GeS2 (space group I-42d), +2.4% uniaxial strain parallel to [110]
functional: DFT-r2SCAN
lattice constant a: 5.738 Å
lattice constant c: 8.897 Å
density: 3.101 g/cm³
mean distance to the nearest neighbour: 2.227 Å
shortest distance from Ge to its first shell of neighbours: 2.227 Å
longest distance from Ge to its first shell of neighbours: 2.228 Å
expt.: unstrained GeS2 (II, I-42d): a = 5.48, c = 9.14 Å; unstrained GeS2 (orthorhombic, Fdd2): density = 2.94 g/cm³ (single crystal)

Cu2Sb-type MnAlGe (space group P4/nmm)
functional: DFT-PBEsol
volume: 14.4 Å³/atom
expt.: volume = 15.15 Å³/atom (diffraction)

WMoPt2 (space group I4/mmm)
functional: AM05
remark: doubtful: it includes the strain energy of another functional's geometry
formation energy: -0.25 eV/atom

Ag2TiCrS4 (space group P2/m)
functional: DFT-PBEsol
formation energy: -0.72 eV/atom

Y2HfZrSb2 (space group Immm)
functional: DFT-r2SCAN
density of states within about 0.4 eV of the Fermi level: 0.904 states/eV per atom
highest zone-centre vibration of the computed cell: 211.1 cm⁻¹
energy of mixing from YZrSb and YHfSb in the I4/mmm structure: -0.093 meV/atom

RbCsMgBr2Cl2 (space group I4mm)
functional: vdW-DF2
formation energy: -2.27 eV/atom

γ-TaNO, -2.4% isotropic strain within the (001) plane
functional: AM05
calculated smallest direct gap: 2.385 eV
expt.: unstrained TaNO (C2/m): smallest direct gap = 2.59 eV (powder, optical)

Rh2PtCu3 (space group Pm)
functional: r2SCAN+SOC
volume: 13.0 Å³/atom

AgPdAl2 (space group Fm-3m)
functional: AM05
lowest optical phonon at the zone centre (negative if imaginary): 108.6 cm⁻¹

Ca2PbCl6 (space group C2/m)
functional: DFT-HSE06
calculated smallest direct gap: 4.848 eV

Ba2Y2Ag2S2Te3Se (space group Cm)
functional: DFT-PBEsol
density: 6.080 g/cm³
mean distance to the nearest neighbour: 2.744 Å
lattice constant a: 14.40 Å
lattice constant b: 4.295 Å
lattice constant c: 10.55 Å
β of the conventional cell: 90.10 °

MoCuAl (space group Imma)
functional: DFT (LDA)
remark: doubtful: it includes the strain energy of another functional's geometry
formation energy: -0.18 eV/atom

Pb5STe4 (space group C2/m)
functional: SevenNet-l3i5 (machine-learned potential)
bulk modulus: 39 GPa

NbCr2Si (space group Ama2)
functional: HISS
calculated band gap: 0.00 eV

Sr2TiRuO6 (space group Fm-3m)
functional: r2SCAN+SOC
density of states within about 0.4 eV of the Fermi level: 0.207 states/eV per atom
largest spin moment on one atom: 1.432 μB
largest orbital moment on one atom, in size: 0.030 μB

bismite (Bi2O3)
functional: DFT-HSE06
calculated band gap: 3.37 eV
expt.: band gap = 2.8 eV (approximate)

SrCaCdTeO6 (space group Cm)
functional: r2SCAN+D3(BJ)-ATM
electron effective mass: 0.39 m_e

TiTaWGa (space group F-43m)
functional: DFT-r2SCAN
formation energy: -0.18 eV/atom

Ca2Rh3Mg (space group R-3m)
functional: DFT-PBEsol
bulk modulus: 101 GPa

Ni2AuAl (space group P4/mmm), on the lattice of Ni2AuGa
functional: DFT-r2SCAN
calculated band gap: 0.00 eV

InTaO4 (space group C2/m), at the lattice parameters of InVO4
functional: DFT-r2SCAN
remark: without LO-TO splitting
highest zone-center phonon: 1040 cm-1
expt.: unstrained InTaO4 (P2/c): highest zone-centre phonon = 829 cm⁻¹ (powder, Raman scattering)

CsK2Br3 (space group P-3m1)
functional: N12
bulk modulus: 12 GPa

Cd2Zn4S3Se3 (space group P3m1), -0.5% isotropic strain within the (10-10) plane
functional: DFT (LDA)
volume: 21.7 Å³/atom

BaPt4Au (space group P-6m2)
functional: DFT-r2SCAN
density: 15.56 g/cm³
mean distance to the nearest neighbour: 2.799 Å
lattice constant a: 5.613 Å
lattice constant c: 4.359 Å
mean distance from Pt to its 6 nearest neighbours: 2.731 Å
mean distance from Au to its 6 nearest neighbours: 2.724 Å